Eu2Rh2Al8Si3Ge [I4mm] by MACE-MPA-0 (machine-learned potential) → volume 18 Å³/atom
InGa2AlP4 [P-42m] by MACE-MPA-0 (machine-learned potential) → volume 22 Å³/atom
Mn2FeAl [Fm-3m] by PBEsol (remark: not the ground state) → volume 12 Å³/atom
Hf2Ni3Cu4 [C2/m] by PBEsol → volume 13 Å³/atom
MgCd5Y3Ag3 [Imm2] by r2SCAN → volume 22 Å³/atom
AgZnTe2 [I-42d] by PET-OMat-S (machine-learned potential) → volume 31 Å³/atom
dicobalt boride [I4/mmm] by MACE-MPA-0 (machine-learned potential) → volume 9 Å³/atom; vs lab value: Co2B (I4/mcm): volume = 8.85 Å³/atom (diffraction)
DyCd2 [P6/mmm] by r2SCAN → volume 25 Å³/atom